Within MS2, InGaN2 (P3m1) (remark: doubtful: the gap is so narrow that the bands may be crossed or inverted) is found to have a calculated band gap of 0.1 eV. Measurements on In0.5Ga0.5N (alloy, wurtzite, P63mc) find a band gap of 1.75 eV (film, 295 K, optical absorption).